{"compound": "Ge2TeSe", "space_group": "Pmc21", "method": "PBE0@PBE", "calculated band gap [eV]": 1.37}
{"compound": "GaVC2", "space_group": "P3m1", "system": "(11-20) surface plane, 8.4 Å thick", "method": "DFT (PBE)", "calculated band gap [eV]": 0.00}
{"compound": "ordered Rb0.5Li0.5F", "space_group": "C2/c", "method": "DFT (PBE)", "calculated band gap [eV]": 6.53}
{"compound": "Cu3Au-type TiZn3", "system": "(111) surface plane, 8.9 Å thick", "method": "revPBE", "calculated band gap [eV]": 0.00}
{"compound": "HfZrGeSiO8", "space_group": "I-4", "method": "AM05", "calculated band gap [eV]": 4.13}
{"compound": "ordered Si1.5Ge1.5N4", "space_group": "Pm", "method": "HSE06@PBE", "calculated band gap [eV]": 4.82}
{"compound": "ordered Mg0.75Zn0.25O", "space_group": "P4/mmm", "system": "(110) surface plane, 4.2 Å thick", "method": "DFT (PBE)", "calculated band gap [eV]": 2.63}
{"compound": "sphalerite (ZnS)", "method": "PBEsol+U", "calculated band gap [eV]": 2.59, "expt.": "band gap = 3.7 eV (sphalerite, 0 K)"}
{"compound": "TiPtSi", "space_group": "F-43m", "system": "(110) surface, 8.3 Å film", "method": "DFT (PBE)", "remark": "doubtful: the gap is so narrow that the bands may be crossed or inverted", "calculated band gap [eV]": 0.12}
{"compound": "Al8P4Sb3As", "space_group": "R3m", "method": "HSE06@PBE", "calculated band gap [eV]": 1.18}
{"compound": "gamma-GaSe", "space_group": "R3m", "system": "isolated sheet, 4-layer stack", "method": "PBE+D3(BJ)", "calculated band gap [eV]": 1.11, "expt.": "GaSe (R3m): band gap = 2.3 eV (film, doped, 3 layers, 77 K, Scanning tunnelling spectroscopy)"}
{"compound": "Hf3Zr5C2N6", "space_group": "Pm", "method": "DFT (PBEsol)", "calculated band gap [eV]": 0.00}
{"compound": "Tl3AsSe2S", "space_group": "Cm", "method": "HSE06@PBE", "calculated band gap [eV]": 0.75}
{"compound": "LuF3", "space_group": "P-3m1", "method": "HSE06@PBE", "calculated band gap [eV]": 9.85}
{"compound": "fcc Ir", "system": "(001) surface plane, 5.8 Å thick", "method": "AM05", "calculated band gap [eV]": 0.00, "expt.": "bulk Ir (fcc, Fm-3m): band gap = 0 eV (a metal, no gap)"}
{"compound": "Rb2PtC2", "space_group": "P-3m1", "method": "HSE06@PBE", "calculated band gap [eV]": 1.89}
{"compound": "HgZnSSe", "space_group": "P3m1", "method": "HSE06@PBE", "calculated band gap [eV]": 1.19}
{"compound": "BiSb3Se3Te3", "space_group": "Pm", "system": "isolated sheet, 2-layer stack", "method": "HSE06@PBE", "calculated band gap [eV]": 0.63}
{"compound": "HfSSe", "space_group": "Cm", "system": "isolated sheet, 2-layer stack", "method": "GLLB-SC", "calculated band gap [eV]": 1.54}
{"compound": "fluorite-type PtIn2", "system": "(111) surface plane, 7.5 Å thick", "method": "revPBE", "calculated band gap [eV]": 0.00}
{"compound": "Cu", "space_group": "Fm-3m", "system": "(110) surface plane, 6.2 Å thick", "method": "DFT (PBEsol)", "calculated band gap [eV]": 0.00, "expt.": "bulk Cu (Fm-3m): band gap = 0 eV (a metal, no gap)"}
{"compound": "rutile TiO2", "method": "HSEsol", "calculated band gap [eV]": 3.27, "expt.": "band gap = 3.0 eV (rutile)"}
{"compound": "TaNbWC3", "space_group": "Imm2", "method": "WC", "calculated band gap [eV]": 0.00}
{"compound": "NbWC2", "space_group": "P4/mmm", "system": "(110) surface plane, 8.8 Å thick", "method": "optB86b-vdW", "calculated band gap [eV]": 0.00}